Calculated properties

Calculations on Ga1 In1 P1 Sb1 (space group P4/nmm) with DFT-r2SCAN yield a volume of 22.9 Å3/atom.
Calculations on Pb4 S1 Se2 Te1 (space group R3m) with DFT-r2SCAN yield a volume of 38.9 Å3/atom.
With DFT-r2SCAN, we obtain for Ba1 Nb2 O6 (space group C2/m) a volume of 15.7 Å3/atom. In experiments on Ba1 Nb2 O6 (P21/c), the volume is 13.86 Å³/atom (diffraction).
With DFT-r2SCAN, we obtain for Al3Sn (space group Pm-3m) a volume of 18.9 Å3/atom.
With optB88-vdW, we obtain for CuO (space group P42/mmc) (+4.5% biaxial strain in the (100) plane) a volume of 11.6 Å3/atom. Experiment gives unstrained CuO (C2/c) a volume of 10.13 Å³/atom (diffraction).
Calculations on As2 K2 Pb1 Sn1 (space group P3m1) with DFT (LDA) yield a volume of 30.1 Å3/atom.
Calculations on La1 Na1 S1 Se1 (space group R3m) with PBEsol+D3(BJ) yield a volume of 24.9 Å3/atom.
Calculations on C2 Nb1 V1 (space group I4<sub>1</sub>/amd) with PET-OMat-S (machine-learned potential) yield a volume of 10.3 Å3/atom.
With SevenNet-l3i5 (machine-learned potential), we obtain for Bi1 Co2 K3 O6 (space group C2/m) (remark: not the ground state) a volume of 14.4 Å3/atom.
With DFT-r2SCAN, we obtain for Co2 Ga1 Ti3 (space group P4/mmm) a volume of 13.8 Å3/atom.
With PET-OMAD-S (machine-learned potential), we obtain for Al2 As2 Ga1 In1 Sb2 (space group Pm) a volume of 27.1 Å3/atom.
Calculations on L12 Fe<sub>3</sub>Pt ((110) plane strained biaxially by +2.4%) with DFT-r2SCAN yield a volume of 13.3 Å3/atom. Experiment gives unstrained Fe3Pt (Pm-3m) a volume of 12.97 Å³/atom (diffraction).
With DFT-PBEsol, we obtain for HgZn5S5Se (space group P3m1) a volume of 20.7 Å3/atom.
Calculations on Co1 O6 Pt3 (space group Cmmm) (at 2 gigapascals) with MS1 (remark: not the ground state) yield a volume of 11.1 Å3/atom.
Calculations on Bi2 O8 Sr1 Zr1 (space group C2/m) with SevenNet-l3i5 (machine-learned potential) yield a volume of 15.0 Å3/atom.
With DFT-PBEsol, we obtain for S2 Se1 Y2 (space group C2/m) a volume of 25.9 Å3/atom.
Calculations on Na2 O4 Pd3 (space group Immm) with r2SCAN+D3(BJ) yield a volume of 12.0 Å3/atom.
Calculations on Al7 Rh1 (space group P4/mmm) with DFT-PBEsol yield a volume of 15.2 Å3/atom.
Calculations on Mo1 Ni3 (space group Pmmm) with DFT-HSE06 yield a volume of 11.6 Å3/atom. As measured, Mo1 Ni3 (Pmmn) has a volume of 11.90 Å³/atom (diffraction).
With DFT-HSE06, we obtain for Cu1 Pd1 (space group R-3m) a volume of 13.5 Å3/atom. Experiment gives Cu1 Pd1 (Pm-3m) a volume of 13.34 Å³/atom (diffraction).
With r2SCAN+rVV10, we obtain for CaFe2O4-type SrIn<sub>2</sub>O<sub>4</sub> (+2.4% [001] uniaxial strain) a volume of 13.3 Å3/atom. Experimentally, unstrained SrIn2O4 (Pnma) has a volume of 13.10 Å³/atom (diffraction).
Calculations on D022 TiAl<sub>3</sub> (space group I4/mmm) with DFT-r2SCAN yield a volume of 15.6 Å3/atom.
Calculations on Pt2 S3 Se2 Ta1 Te1 (space group Cm) with r2SCAN+D3(BJ)-ATM yield a volume of 21.6 Å3/atom.
Calculations on γ-InSe (space group R3m) (-0.8% uniaxial strain along [11-20]) with rev-vdW-DF2 yield a volume of 29.8 Å3/atom.
With DFT-HSE06, we obtain for Mn1 Ni1 O2 (space group Cmmm) (remark: doubtful) a volume of 10.1 Å3/atom.
With DFT-PBEsol, we obtain for CsRbAuF6 (space group Cm) (+2% biaxial strain in the (010) plane) a volume of 18.6 Å3/atom.
With DFT-HSE06, we obtain for As2 Ba1 Cu1 Sr1 (space group Cmc2<sub>1</sub>) (remark: doubtful: this method may have relaxed the cell to another structure than the given one) a volume of 29.2 Å3/atom.
Calculations on S1 Zn1 (space group R3m) ((0001) plane strained biaxially by +3%) with Stillinger-Weber (force field) yield a volume of 20.3 Å3/atom. When unstrained S1 Zn1 (P63mc) is measured, the volume is 19.81 Å³/atom (diffraction).
With r2SCAN+D3(BJ)-ATM, we obtain for Cu2 La1 Lu1 O2 Se2 (space group P4mm) a volume of 16.7 Å3/atom.
Calculations on Al1 Bi1 O4 (space group Cmcm) with DFT-PBEsol yield a volume of 12.0 Å3/atom.
With DFT-r2SCAN, we obtain for Ge1 Mg2 O6 Si1 (space group C2/m) a volume of 8.6 Å3/atom.
With DFT-r2SCAN, we obtain for K2 Pb1 Te4 Zr1 (space group P2/m) a volume of 35.5 Å3/atom.